Simulation summary

| Formula | Space group | Case | measured | Functional | Remark | Result |
|---|---|---|---|---|---|---|
| Cu1 S2 Y1 | C2/m, No. 12 | - | - | HSE06 hybrid DFT | - | compression modulus 65 GPa |
| Hf3 Si2 | P4/mbm, No. 127 | - | - | HSE06 hybrid DFT | - | volume 18.1 Å^3/atom |
| cyclododecasulfur (S) | - | - | - | rev-vdW-DF2 | doubtful | m$_h$* (harmonic average over directions) 1.637 m_0 |
| Co2Se3 | R-3 | - | - | PBEsol+DMFT | - | max. long-lived d moment (PM state) 0.513 Bohr magnetons; largest unscreened (instantaneous) d-shell local moment 1.466 Bohr magnetons; m*/m$_{band}$ 1.441 |
| alpha-TeO$_2$ | - | - | smallest direct gap 3.79 eV (alpha-TeO2 (paratellurite), powder, diffuse reflectance spectroscopy) | LAK | - | calculated smallest direct gap 3.611 eV |
| Al1 Cd4 Ga1 Pd2 | P$\bar{6}$m2, No. 187 | (0001)-plane biaxial strain: +1.2% | - | r2SCAN meta-GGA | - | volume 18.7 Å^3/atom |
| As2 B5 P3 | C2, No. 5 | - | - | PET-MAD-S 1.6 (machine-learned potential) | - | ΔH$_f$ -0.33 eV per atom |
| B4 Cr3 | Immm, No. 71 | pressurized to 8 GPa | - | r2SCAN-L | - | N(E) within ~0.2 eV of E$_F$ 0.630 states/eV per atom |